KLiP2O6 (C2/c): calculated and measured properties

### Volume
| source | value | notes |
|---|---|---|
| experiment | 14.09 Å³/atom | diffraction |
| r2SCAN meta-GGA | 14.01 Å³/atom | calculated |